Q: What does PET-MAD-S 1.6 (machine-learned potential) give for Rh2Cu3 [#166] (+1.5% biaxial (0001) strain at constant perpendicular cell length)?
A: The ΔE vs. the undeformed cell is 6.794 meV per atom and the average in-plane stress (tensile positive) is 5.549 GPa.

Q: What does mBEEF give for L12 Ni3Ga?
A: The mean atomic volume is 11.0 Å³ per atom.

Task: estimate the DFT-r2SCAN result for Li4OI2 [#139].
Answer: mean atomic volume 19.0 Å³ per atom

Task: estimate the DFT-PBEsol result for AgYSSe [#160].
Answer: hole conductivity effective mass (directional harmonic mean) 0.295 m₀, isotropic shear modulus μ (Hill approximation) 19.37 GPa, isotropic Young's modulus in the Voigt–Reuss–Hill (VRH) scheme 53.40 GPa, elastic stiffness coefficient c11 129.9 GPa and elastic stiffness coefficient c12 57.88 GPa

Q: What does PET-OMat-S (machine-learned potential) give for InAl5 [#47] (remark: doubtful: it relaxed to a cell whose proportions differ from the given one's by over 8%)?
A: The minimum optical phonon frequency ω_min at the Γ point (imaginary modes negative) is 39.83 1/cm.

Q: What does DFT-r2SCAN give for Sn5Ge4Si3 [#156]?
A: The mean atomic volume is 26.9 Å³ per atom.

Task: estimate the DFT-PBEsol result for TlCuHfSe3 [#63].
Answer: bulk modulus B_0 44 GPa

Task: estimate the DFT-PBEsol result for CaAg5Si [#123] (constrained to the CaPd5Si lattice).
Answer: near-Fermi-level density of states (DOS, window half-width ≈ 0.2 eV) 0.362 states/eV per atom

Task: estimate the TM result for Ti3C2 [#166].
Answer: near-Fermi-level density of states (DOS, window half-width ≈ 0.2 eV) 0.520 states/eV per atom

Q: What does DFT-PBEsol give for SrSb2SnO6 [#146] (+4.5% strain applied along the [0001] axis)?
A: The ΔE vs. the undeformed cell is 2.236 meV per atom and the uniaxial stress σ (positive in tension) is 0.997 GPa.

Task: estimate the r2SCAN+D3(BJ) result for platinum(IV) sulfide (PtS2) [#186] (biaxial ε_∥ = -0.8%, (0001) plane).
Answer: theoretical VBM–CBM gap 1.14 eV
In experiments on unstrained PtS2 (P-3m1), the band gap is 0.95 eV (layer-type structure).

Q: What does DFT-PBEsol give for CaZnSbH [#156]?
A: The one-third of the trace of the high-frequency dielectric tensor is 12.59 and the static refractive index n(0) averaged over directions is 3.548.

Task: estimate the DFT-r2SCAN result for K2PbTiTe4 [#10] (remark: without LO-TO splitting).
Answer: top zone-centre optical mode 187 1/cm

Q: What does SevenNet-l3i5 (machine-learned potential) give for WRu2VC4 [#25]?
A: The mean atomic volume is 9.9 Å³ per atom.

Q: What does vdW-DF-cx give for K2La2SSe3 [#156] (remark: doubtful)?
A: The hole conductivity effective mass (directional harmonic mean) is 0.785 m₀.

Q: What does DFT-r2SCAN give for ordered Cd0.5Zn0.5S [#156]?
A: The minimum optical phonon frequency ω_min at the Γ point (imaginary modes negative) is 28.31 1/cm, the lattice thermal conductivity (κ_xx + κ_yy + κ_zz)/3 at 300 K is 6.841 W/mK, the lattice thermal conductivity κ_⊥ (normal to c) at 300 K is 7.843 W/mK and the isotropic average of the lattice thermal conductivity tensor at 300 K in the absence of isotopic disorder is 7.047 W/mK.

Task: estimate the DFT-PBEsol result for hcp Fe [P63/mmc] (+1.5% biaxial strain in the (11-20) plane).
Answer: theoretical VBM–CBM gap 0.00 eV
As measured, unstrained Fe (phase not stated) has a band gap of 0 eV (a metal, no gap).

Q: What does PET-OMAD-S (machine-learned potential) give for Ga3In2S2 [#166] (remark: without LO-TO splitting)?
A: The top zone-centre optical mode is 222 1/cm.

Task: estimate the DFT-PBEsol result for Nb8AlGaGe2 [#89].
Answer: elastic stiffness coefficient c33 273.2 GPa, elastic stiffness coefficient c44 122.2 GPa, ω_max(Γ) of the simulation cell 398.6 1/cm, Poisson's ratio (Voigt–Reuss–Hill average) 0.274, polycrystalline longitudinal sound velocity 6.224 km/s and transverse sound velocity v_t of the polycrystalline aggregate 3.473 km/s

Task: estimate the GFN1-xTB (tight binding) result for InGaP2 [R3m] (remark: without LO-TO splitting).
Answer: top zone-centre optical mode 369 1/cm
Experiment gives InGaP2 (alloy, F-43m) a highest zone-centre phonon of 372 cm⁻¹ (infrared transmission).

Q: What does DFT-HSE06 give for AlGa2Ge [P4/mmm]?
A: The enthalpy of formation is 0.15 eV atom⁻¹.

Q: What does DFT-HSE06 give for FePTe [#14] (constrained to the FeAsTe lattice)?
A: The minimum optical phonon frequency ω_min at the Γ point (imaginary modes negative) is 113.1 1/cm.

Task: estimate the DFT-HSE06 result for CaZnGe [#129].
Answer: minimum optical phonon frequency ω_min at the Γ point (imaginary modes negative) 72.35 1/cm

Task: estimate the WC result for MgLuNS [#123].
Answer: electron band mass 0.29 m₀